| crystal | symmetry | case | theory | remark | result | observed |
|---|---|---|---|---|---|---|
| beta-NbNO | - | uniaxial strain ε = +1.5% along [001] | DFT (PBE) | - | calculated energy band gap 1.64 eV | NbNO (P21/c): band gap = 2.1 eV (film) |
| cesium hexafluorostannate(IV) (Cs2SnF6) | #225 | - | DFT (PBEsol) | without LO-TO splitting | top zone-centre optical mode 540 cm^-1 | - |